{"compound": "hexagonal NiAg3", "space_group": "No. 187", "method": "DFT-PBEsol", "θD from elastic constants [K]": 280.2, "spin polarization around the Fermi energy [%]": -28.87}
{"compound": "cubic Li4HI3", "space_group": "No. 221", "method": "PET-OMAD-S (machine-learned potential)", "θD from elastic constants [K]": 231.3}
{"compound": "wurtzite aluminium nitride", "method": "DFT-PBEsol", "θD from elastic constants [K]": 917.4, "experimental value": "Debye temperature 967 K (from elastic constants, from the measured elastic constants of Gerlich)"}
{"compound": "trigonal TiHfCAs", "space_group": "No. 156", "method": "DFT-PBEsol", "θD from elastic constants [K]": 239.8}
{"compound": "rhombohedral AlBP2", "space_group": "No. 160", "method": "DFT-PBEsol", "θD from elastic constants [K]": 689.6}
{"compound": "AlB2-type scandium diboride", "space_group": "No. 191", "system": "under 5 GPa", "method": "DFT-PBEsol", "θD from elastic constants [K]": 1147, "experimental value": "ScB2 (P6/mmm) at ambient pressure: Debye temperature 790 K (calorimetric)"}
{"compound": "trigonal TaSiC2", "space_group": "No. 156", "method": "DFT-r2SCAN", "θD from elastic constants [K]": 541.6}
{"compound": "cubic CaPd", "space_group": "No. 221", "system": "constrained to the CaCd lattice", "method": "DFT-PBE", "θD from elastic constants [K]": 172.1}
{"compound": "MgCdZnS3", "space_group": "P3m1", "method": "DFT-PBEsol", "θD from elastic constants [K]": 282.1}
{"compound": "ilmenite-type magnesium metagermanate", "space_group": "No. 148", "method": "DFT-PBEsol", "θD from elastic constants [K]": 697.0}
{"compound": "RbNaBr2", "space_group": "P4/mmm", "method": "DFT-PBEsol", "θD from elastic constants [K]": 163.1}
{"compound": "arsenopyrite-type OsAsS", "method": "DFT-PBEsol", "θD from elastic constants [K]": 454.9}
{"compound": "wurtzite InN", "space_group": "P63mc", "system": "+2.4% biaxial strain in the (0001) plane", "method": "DFT-PBEsol", "θD from elastic constants [K]": 375.3, "experimental value": "unstrained InN (P63mc): Debye temperature 660 K (298 K)"}
{"compound": "tetragonal TiAlN2", "space_group": "No. 123", "method": "DFT (LDA)", "θD from elastic constants [K]": 1034}
{"compound": "AgAl", "space_group": "P63/mmc", "method": "DFT-PBEsol", "θD from elastic constants [K]": 278.9}
{"compound": "cubic ordered Zn0.75Cd0.25O", "space_group": "No. 221", "method": "DFT-PBE", "θD from elastic constants [K]": 416.5}
{"compound": "trigonal AgCuSn2", "space_group": "No. 164", "method": "DFT-PBEsol", "θD from elastic constants [K]": 231.9}
{"compound": "hexagonal silver monochloride", "space_group": "No. 186", "method": "DFT-PBEsol", "θD from elastic constants [K]": 83.16, "experimental value": "AgCl (Fm-3m): Debye temperature 180 K (calorimetric, fit at T near theta/2)"}
{"compound": "cubic KAg3Cl4", "space_group": "No. 221", "method": "PET-OMAD-S (machine-learned potential)", "θD from elastic constants [K]": 178.7}
{"compound": "IrRhCu2", "space_group": "P3m1", "method": "DFT-PBEsol", "θD from elastic constants [K]": 393.1}
{"compound": "ScGa2AlN4", "space_group": "Cmmm", "method": "DFT-PBEsol", "θD from elastic constants [K]": 790.9}
{"compound": "tetragonal TiRhCuAl", "space_group": "No. 99", "method": "DFT-PBEsol", "θD from elastic constants [K]": 431.4}
{"compound": "trigonal HfRuN", "space_group": "No. 156", "method": "DFT-r2SCAN", "θD from elastic constants [K]": 315.9}
{"compound": "tetragonal Ba2SO", "space_group": "No. 123", "method": "DFT-PBEsol", "θD from elastic constants [K]": 272.9}